Simulation summary

DFT-r2SCAN run on VO₅P in P2₁/c, No. 14 finished: average volume per atom = 11.7 A^3/atom; vs measured: VO5P (Pnma): volume = 11.87 Å³/atom (diffraction)
r2SCAN+U run on CaNi2PaO6 in P21 finished: average volume per atom = 12.7 A^3/atom